First-principles data

According to RPBE, spinel ZnCr2S4 (Fd-3m) has a highest phonon at Γ with LO-TO splitting of 360 cm⁻¹.
According to PBE0, Nd10OSe14 (I41/acd) has a volume of 25.5 Å³ per atom. Measurements on it find a volume of 25.10 Å³/atom (293 K, diffraction).
According to r2SCANh, magnesium aluminum oxide spinel (No. 227) has a formation energy of -3.28 eV per atom. Experimentally, it has a formation enthalpy of -549.5 kcal/mol (spinel, 298.15 K, activity-corrected Al-Mg melt equilibrium).
According to vdW-DF2, B₆Na₃O₁₃V (No. 19) has a lattice constant a of 7.751 Å, a lattice constant b of 10.385 Å and a lattice constant c of 12.727 Å. Experiment gives it a = 7.736, b = 10.188, c = 12.57 Å (273 K, diffraction, on the paper's own axes).
According to vdW-DF-cx, B33 ZrNi (Cmcm) has a lattice constant a of 3.267 Å, a lattice constant b of 9.887 Å and a lattice constant c of 4.023 Å. When it is measured, a = 3.262, b = 9.972, c = 4.103 Å (orthorhombic Cmcm, 300 K, powder XRD, on the paper's own axes).
At the r2SCAN+D4 level, NbRh₃ (No. 221) shows an isotropic shear modulus of 163 GPa, an isotropic Young's modulus of 410 GPa, an isotropic Poisson's ratio of 0.257, an elastic constant C11 of 442 GPa, an elastic constant C12 of 201 GPa and an elastic constant C13 of 201 GPa.
At the revPBE+D3 level, AgGeYb (No. 189) shows a lattice constant a of 7.004 Å and a lattice constant c of 4.195 Å. Experiment gives it a = 7.05, c = 4.14 Å (ZrNiAl type, 298 K).
At the HSE06 with spin-orbit coupling level, wurtzite zinc(II) sulfide (No. 186) (r2SCAN-optimized structure) shows a calculated band gap of 3.42 eV. Experimentally, it has a band gap of 3.91 eV (2H, 2 K, gap at Gamma).
At the r2SCAN meta-GGA level, EuMg2Sb2 (P-3m1) shows a cohesive energy of 3.06 eV per atom.
At the OFR2 level, 1T-vanadium diselenide (No. 164) shows a volume of 19.7 Å³ per atom.
According to r2SCAN+D3, orthorhombic holmium orthoferrite has a lattice constant a of 5.577 Å, a lattice constant b of 7.546 Å and a lattice constant c of 5.218 Å. As measured, it has a = 5.283, b = 5.591, c = 7.61 Å (orthorhombic GdFeO3-type perovskite, 300 K, Pbnm setting, powder XRD, on the paper's own axes).
According to vdW-DF2, InNaO₆Te₂ (No. 61) has a lattice constant a of 8.545 Å, a lattice constant b of 14.147 Å and a lattice constant c of 10.889 Å. Measurements on it find a = 8.265, b = 13.568, c = 10.673 Å (298 K, diffraction, on the paper's own axes).
According to LAK, antifluorite potassium monoxide has a calculated band gap of 2.13 eV.
At the PBE+D3 level, Eu3Sb4S9 (Pnma) shows a formation energy of -1.07 eV per atom.
According to HSEsol, CdGe₂Na₂Se₆ (No. 9) has a calculated band gap of 2.44 eV.
At the BEEF-vdW level, gadolinium orthoferrite perovskite shows a lattice constant a of 5.703 Å, a lattice constant b of 7.764 Å and a lattice constant c of 5.404 Å. Measurements on GdFeO3 (Pnma) find a = 5.346, b = 5.6, c = 7.662 Å (orthorhombic perovskite, 293 K, Pbnm setting, powder XRD, on the paper's own axes).
At the vdW-DF3-opt2 level, La2S3 (Pnma) shows a calculated least direct gap of 0.93 eV. As measured, La2S3 (γ, Th3P4-defect structure, I-43d) has an optical gap of 2.9 eV.
According to PET-OMAD, harmonic, on a structure that the potential relaxed and DFT didn't, galena (PbS) (Fm-3m) (remark: without LO-TO splitting) has a highest zone-center phonon frequency of 71 cm⁻¹. As measured, it has a highest zone-centre phonon of 65 cm⁻¹ (at 300 K).
According to DFT (PBEsol), IrSnZr (No. 190) has a lattice constant a of 7.315 Å. Experimentally, it has a = 7.321, c = 7.322 Å (single crystal, single-crystal X-ray diffraction).
According to HSE06+D3, cubic perovskite lithium barium fluoride has a lattice constant a of 3.944 Å. In experiments on it, a = 3.992 Å (cubic inverse perovskite, powder, diffraction).
At the DFT (PBE) level, Bi₄GeTe₇ (No. 164) shows a volume of 35.1 Å³ per atom.
According to BEEF-vdW, filled skutterudite Fe₄P₁₂Pr has a bulk modulus of 150 GPa.
At the LAK level, ferroelectric tin hypothiodiphosphate (remark: it relaxed far from the starting structure) shows a lattice constant a of 6.729 Å, a lattice constant b of 7.660 Å, a lattice constant c of 12.129 Å and a cell angle β of 123.86 degrees. In the lab, Sn2P2S6 (Pc) shows a = 6.523 Å (293 K, X-ray powder diffraction, on the paper's own axes).
At the vdW-DF3-opt2 level, Ba₃Ho₂P₄S₁₆ (No. 60) shows a lattice constant a of 18.970 Å, a lattice constant b of 10.191 Å and a lattice constant c of 12.538 Å. Experimentally, it has a = 19.088, b = 10.248, c = 12.565 Å (293 K, diffraction, on the paper's own axes).